Simulation summary

Within LAK, Sc3As2S in P-3m1 is found to have a volume of 20.2 Å³ per atom.

Within PBEsol, La2Cu3ZnSn4 in P-4m2 ((001)-plane biaxial strain: +1.5%) is found to have a volume of 21.5 Å³ per atom.

Within PET-OMAD-S (machine-learned potential), NbV5 in Cmmm is found to have a volume of 13.7 Å³ per atom.

Within rev-vdW-DF2, HfNbSe2Te2 in C2/m is found to have a volume of 25.6 Å³ per atom.

Within PBEsol, MgIn2Se2Te2 in C2 ((001)-plane biaxial strain: -2.4%) is found to have a volume of 30.5 Å³ per atom.

Within WC, Li3Zn in Fm-3m is found to have a volume of 15.3 Å³ per atom.

Within r2SCAN, BAl6N6Sb in R3m is found to have a volume of 12.0 Å³ per atom.

Within HSE06, KYIn2Cl6 in R3 is found to have a volume of 34.2 Å³ per atom.

Cs2NiF4 in I4/mmm was studied in MACE-MPA-0 (machine-learned potential), where its volume equals 19.7 Å³ per atom.

Within r2SCAN, BaSr4Ca in Amm2 is found to have a volume of 56.0 Å³ per atom.

Mg3Y3PtAuAl in P-6 was studied in PBEsol, where its volume equals 22.1 Å³ per atom.

Within rev-vdW-DF2, CF5NS2 in P-1 (at p = 1.5 GPa) is found to have a volume of 13.5 Å³ per atom. Experimentally, CF5NS2 (P-1) at ambient pressure has a volume of 15.72 Å³/atom (diffraction).

Within HSEsol, Pt2ZrTeSe5 in Cm is found to have a volume of 24.4 Å³ per atom.

Within PBEsol, Zr2PtRu3Si4 in P-4m2 is found to have a volume of 15.5 Å³ per atom.

HfWS2Se2 in Cm was studied in rVV10, where its volume equals 21.8 Å³ per atom.

Within r2SCAN, ordered Mg0.5Zn0.5O in R-3m is found to have a volume of 9.5 Å³ per atom.